orthorhombic scandium niobate in Cmmm, +1.5% strain along [100], no Poisson relaxation
functional: GGA-PBE
calculated minimum direct band gap: 2.178 eV
experiment: unstrained ScNbO4 (monoclinic wolframite-type, P2/c): band gap = 4.8 eV (powder, UV-vis diffuse reflectance)